Simulation summary

RPBE predicts that SnO2 [I-4] has a calculated lowest direct band-gap energy E_dir of 2.361 eV. Experiment gives SnO2 (P42/mnm) a band gap of 3.59 eV. HSE06@PBE predicts that Os2P2NCl [Pc] has a calculated lowest direct band-gap energy E_dir of 1.147 eV. GW (G0W0@PBE) gives Hf3SiO8 [Immm] a calculated lowest direct band-gap energy E_dir of 4.361 eV. GLLB-SC predicts that orthorhombic tridymite (silicon dioxide) [C2221] (+2% (001) biaxial strain) has a calculated lowest direct band-gap energy E_dir of 9.969 eV. As measured, unstrained SiO2 (P42/mnm) has an optical gap of 8.75 eV (single crystal, 290 K, optical absorption threshold). HSE06@PBE predicts that NbTaK2O6 [Pm] has a calculated lowest direct band-gap energy E_dir of 4.047 eV. optB88-vdW gives NiPt3Hf4Ge4 [R3m] (fixed Ti4Pt3NiGe4 cell) a calculated lowest direct band-gap energy E_dir of 1.360 eV. GW (G0W0@PBE) predicts that Al5P4As [I-4] has a calculated lowest direct band-gap energy E_dir of 2.647 eV. GW (G0W0@PBEsol) gives InGaZnO4 [R3m] a calculated lowest direct band-gap energy E_dir of 2.906 eV. Experimentally, InGaZnO4 (R-3m) has a band gap of 3.27 eV (powder, optical gap). HSE06@PBE predicts that Cd5SeTe4 [I-4] (+4.5% uniaxial strain along [110], other dimensions held) has a calculated lowest direct band-gap energy E_dir of 1.186 eV. When unstrained Cd5SeTe4 (alloy, F-43m) is measured, the band gap is 1.43 eV (photoluminescence). hybrid DFT (HSE06) gives pyrochlore-type lanthanum zirconate (+3% axial strain in the [001] direction) a calculated lowest direct band-gap energy E_dir of 5.507 eV. PBE+D3(BJ) gives alpha-stannous oxide (+2% (001) biaxial strain) a calculated lowest direct band-gap energy E_dir of 1.835 eV. In the lab, unstrained SnO (P4/nmm) shows a smallest direct gap of 2.27 eV. HSEsol predicts that ScInN2 [P4/mmm] (-2% uniaxial strain along [110]) has a calculated lowest direct band-gap energy E_dir of 2.117 eV. DFT-PBE gives W2GaCuO8 [P2] (+1% (010) biaxial strain) a calculated lowest direct band-gap energy E_dir of 0.523 eV. LAK gives wurtzite InN [P63mc] (+1.5% uniaxial strain along [1-100]) a calculated lowest direct band-gap energy E_dir of 0.192 eV. Measurements on unstrained InN (P63mc) find a band gap of 0.7 eV (300 K, direct). DFT-PBE predicts that HfGeTiSiO8 [I-4m2] has a calculated lowest direct band-gap energy E_dir of 1.115 eV. DFT-PBE gives ZnCd2MgS4 [P3m1] a calculated lowest direct band-gap energy E_dir of 1.685 eV. GW (G0W0@PBE) gives HfSn2S5Se [P3m1] a calculated lowest direct band-gap energy E_dir of 1.938 eV. DFT-PBEsol gives AlB5N4P2 [Cm] a calculated lowest direct band-gap energy E_dir of 1.199 eV. HSE06@PBE gives AlZnPS [R3m] (fixed ZnGaPS cell) a calculated lowest direct band-gap energy E_dir of 3.012 eV. hybrid DFT (HSE06) gives Sr2SbNbO6 [Pmm2] a calculated lowest direct band-gap energy E_dir of 1.911 eV. RPBE gives t-zirconium dioxide (-1.5% (001) biaxial strain) a calculated lowest direct band-gap energy E_dir of 4.319 eV. As measured, ZrO2 (tetragonal, P42/nmc) has a smallest direct gap of 5.87 eV (film, nanostructure, 5 nm layers in Al2O3 nanolaminate, Al2O3 absorption subtracted, optical transmission and reflection). hybrid DFT (HSE06) predicts that Al4Sb3As [P-43m] (fixed Ga4Sb3As cell) has a calculated lowest direct band-gap energy E_dir of 1.563 eV. HSE06@PBE gives HgCd3S4 [P3m1] a calculated lowest direct band-gap energy E_dir of 1.313 eV. TASK predicts that Sn2Si [P3m1] has a calculated lowest direct band-gap energy E_dir of 0.181 eV. HSE06@PBE gives BaFBr [P4/nmm] (fixed SrFBr cell) a calculated lowest direct band-gap energy E_dir of 5.470 eV. DFT-PBE predicts that Hf2In2O7 [C2/m] ([010]–[100] shear strain: +2.25%) has a calculated lowest direct band-gap energy E_dir of 2.582 eV. PBE0@PBE predicts that Al2GaInS6 [Pm] has a calculated lowest direct band-gap energy E_dir of 3.309 eV. HSE06@PBE predicts that SbTaCl8 [Cmmm] (2 GPa) has a calculated lowest direct band-gap energy E_dir of 2.122 eV. HSE06@PBE gives In2AlN3 [P-3m1] a calculated lowest direct band-gap energy E_dir of 1.922 eV. PBE+U gives CuScW2O8 [P2] a calculated lowest direct band-gap energy E_dir of 1.385 eV. GW (G0W0@PBE) predicts that HfTiO4 [I-4m2] (+2.4% biaxial strain in the (001) plane) has a calculated lowest direct band-gap energy E_dir of 4.224 eV. HSE06@PBE gives ZnLaPO [P4/nmm] (-1% (100) biaxial strain) a calculated lowest direct band-gap energy E_dir of 1.371 eV. When unstrained ZnLaPO (P4/nmm) is measured, the band gap is 1.5 eV (approximate).